Computed values

triclinic RbK2Si3B2O10Cl (space group P1, #1) by r²SCAN -> crystal density 2.93 g/cm³, E_coh 5.80 eV/atom
monoclinic KB3O5 (space group C2, #5) by r2SCAN+rVV10 -> magnetic moment 0.0 μB per atom
Ba2(OH)3I (space group P-62m) by r²SCAN -> optical permittivity ε_opt 3.35
Bi2Se3 (space group C2/m) by r2SCAN+rVV10 (remark: without LO-TO splitting) -> highest Γ-point phonon frequency 170 cm-1 [experiment: Bi2Se3 (R-3m): highest zone-centre phonon 174.5 cm⁻¹ (single crystal, Raman scattering)]
orthorhombic Ca3As2 (space group Pbcn, #60) by r²SCAN -> V/N 30 A^3/atom
orthorhombic KY2CuS4 (space group Cmcm, #63) by HSE -> calculated bandgap 2.0 eV
orthorhombic KBi(IO3)4 (space group Pnc2, #30) by r2SCAN+rVV10 -> crystal density 5.75 g/cm³, energy relative to the most stable decomposition products -5 meV/atom, E_coh 3.14 eV/atom
trigonal Li2CuNbS4 (space group P3_1, #144) by r²SCAN -> magnetic moment 0.0 μB per atom
monoclinic BaTiOF4 (space group C2, #5) by r²SCAN -> V/N 14 A^3/atom [experiment: BaTiOF4 (Pbcm): volume 14.02 Å³/atom (diffraction)]
monoclinic Hg2Zn2(SO4)3 (space group C2/c, #15), non-spin-polarized by r2SCAN+rVV10 -> V/N 14 A^3/atom
hexagonal Mg2ZnBN3 (space group P6_3/mmc, #194) by r²SCAN -> V/N 12 A^3/atom
rhombohedral NiHfS2Br2 (space group R-3m, #166) by HSE -> calculated direct gap Eg^dir 2.69 eV
hexagonal ThTe (space group P-6m2, #187) by r²SCAN -> energy relative to the most stable decomposition products -53 meV/atom, density of states at the Fermi level 0.31 per eV per atom
rhombohedral CdS (space group R-3m, #166) by HSE06+D3 -> calculated bandgap 1.9 eV [experiment: CdS (wurtzite, zincblende): band gap 2.42 eV (300 K, direct)]
α-Ga2O3 (space group R-3c, #167) by r2SCAN+rVV10 (remark: without LO-TO splitting) -> highest Γ-point phonon frequency 707 cm-1 [experiment: Ga2O3 (corundum, R-3c): highest zone-centre phonon 686.7 cm⁻¹ (film, Raman scattering)]
Nb6Cu4Ga3 (space group P212121) by r²SCAN -> crystal density 8.70 g/cm³, energy relative to the most stable decomposition products 19 meV/atom, density of states at the Fermi level 0.58 per eV per atom
hexagonal YbAuIn (space group P-62m, #189) by r²SCAN -> crystal density 11.66 g/cm³, energy relative to the most stable decomposition products -43 meV/atom, E_coh 3.42 eV/atom, density of states at the Fermi level 0.95 per eV per atom
monoclinic SrSeO3 (space group P2_1/m, #11) by r2SCAN+rVV10 -> magnetic moment 0.0 μB per atom
tetragonal SrGa2Si2 (space group I4/mmm, #139) by r²SCAN -> V/N 20 A^3/atom
tetragonal MgIr4GaAl2 (space group P4/mmm, #123) by GGA-PBEsol -> resistivity ρ at 300 K 2 micro-ohm cm
monoclinic Li15(N3)Te7 (space group Cm, #8) by HSE -> formation energy -1.0 eV/atom
CaNiGa2 (space group Cmcm) by r2SCAN, from the optical spectrum -> intraband plasma energy ħω_p 5.03 eV
orthorhombic Na5Bi2H (space group Immm, #71) by r²SCAN -> crystal density 4.02 g/cm³, energy relative to the most stable decomposition products 81 meV/atom, density of states at the Fermi level 0.02 per eV per atom
ZrTi2O6 (space group Imma) by r²SCAN -> formation energy -3.4 eV/atom